SevenNet-0 (machine-learned potential) run on RbAgF3 [Pm-3m], started as I4/mcm finished: cell volume per atom = 17 Å³ per atom [lab value: RbAgF3 (I4/mcm): volume 16.94 Å³/atom (diffraction)]
PBEsol run on ordered SrHf0.5Ti0.5O3 [#25], +1.5% biaxial strain parallel to (001) finished: cell volume per atom = 13 Å³ per atom
PBEsol+U run on MgCoF4 [Cmmm] finished: calculated bandgap = 3.0 eV
PBE run on CsGeI2Br [#69] finished: calculated bandgap = 1.4 eV
PET-MAD-S 1.6 (machine-learned potential) run on GeTaCSn [P3m1], at 6 GPa finished: cell volume per atom = 18 Å³ per atom
SevenNet-0 (machine-learned potential) run on ordered Zn0.5Hg0.5Se0.5Te0.5 [#160] (remark: without LO-TO splitting) finished: top zone-centre optical mode = 161 cm⁻¹
PBE run on WMoTe4, sheet, +1.5% uniaxial strain along a shortest lattice vector finished: electron effective mass m* = 0.41 m₀
PBE+D3(BJ) run on trigonal tellurium [#154] finished: density ρ = 6.614 g/cm^3, ⟨d_NN⟩ = 2.917 Å, lattice parameter a = 4.310 Å, c lattice constant = 5.975 Å, minimum distance from Te to any other atom = 2.917 Å [lab value: density 6.25 g/cm³ (metallic, 293 K), a = 4.45, c = 5.91 Å (hexagonal (trigonal symmetry))]